First-principles data

DFT-PBE gives Cu$_3$CSe (space group Pmmm) (uniaxially strained by +0.5% along [100]) an a-axis length of 2.804 Å, a unit-cell edge length b of 3.832 Å, a c of 6.501 Å, a density ρ of 6.694 g/cm^3, a mean nearest-neighbor separation of 2.096 Å and a shortest Cu–neighbor distance in the first coordination shell of 1.916 Å.

In experiments on InP (F-43m), the highest zone-centre phonon is 304 cm⁻¹ (at room temperature, by Raman scattering, on a single crystal). r2SCAN+D3(BJ) gives wurtzite indium phosphide (remark: without LO-TO splitting) a top zone-centre optical mode of 340 cm-1.

PET-OMAD-S (machine-learned potential) predicts that Zn$_3$Hg$_2$S$_4$Se (space group R3m) has a formation energy of -0.51 eV atom⁻¹.

Tersoff (force field) predicts that ordered Ge$_{0.3}$Si$_{0.7}$ (space group Imm2) ((001)-plane biaxial strain: +0.8%) has a strain energy per atom of 1.202 meV/atom and a half-trace of the in-plane stress tensor (compression negative) of 1.153 GPa.